Calculated properties

| crystal | space group | system | theory | cell volume per atom [Å^3/atom] | observed |
|---|---|---|---|---|---|
| Cd3Zn3S5Se | P3m1 | - | Stillinger-Weber (force field) | 23 | - |
| TaSb₂VO₁₀ | Amm2, No. 38 | biaxially strained by +1.5% in the (010) plane | GGA-PBEsol | 16 | - |
| In₂Ag | R3m, No. 160 | at a pressure of 1 GPa | DFT-LDA | 21 | In2Ag (I4/mcm) at ambient pressure: volume 22.17 Å³/atom (diffraction) |
| GeSi₃ | P2₁/m, No. 11 | - | GFN1-xTB (tight binding) | 23 | - |